First-principles data

formula, symmetry, system, theory, result, measured
ordered Ge0.25Si0.75O2, C2/m, at 6 GPa, DFT (PBEsol), lattice constant a 8.415 Å; lattice constant b 5.451 Å; lattice constant c 4.221 Å; density 4.887 g/cm³; mean distance to the nearest neighbour 1.772 Å; shortest distance from O to its first shell of neighbours 1.756 Å, -
h-BN, P63/mmc, -1.6% uniaxial strain along [1-100], rev-vdW-DF2, lattice constant a 2.482 Å; lattice constant c 6.541 Å; density 2.338 g/cm³; mean distance to the nearest neighbour 1.432 Å; shortest distance from B to its first shell of neighbours 1.432 Å; longest distance from B to its first shell of neighbours 1.444 Å, "unstrained BN (P63/mmc): a = 2.504, c = 6.66 Å; unstrained BN (graphite-like, P63/mmc): density = 2.25 g/cm³ (crystal specific gravity)"
tantalum pentoxide, Cmmm, -, DFT (PBE), lattice constant a 3.871 Å; lattice constant b 13.15 Å; lattice constant c 3.891 Å; density 7.410 g/cm³; mean distance to the nearest neighbour 1.949 Å; shortest distance from Ta to its first shell of neighbours 1.915 Å, Ta2O5 (phase not stated): density = 8.2 g/cm³ (given as specific gravity)
In2AlN3, Cmc21, -2.4% biaxial strain in the (100) plane, DFT (PBE), lattice constant a 10.50 Å; lattice constant b 5.785 Å; lattice constant c 5.372 Å; density 6.076 g/cm³; mean distance to the nearest neighbour 1.982 Å; shortest distance from In to its first shell of neighbours 2.163 Å, -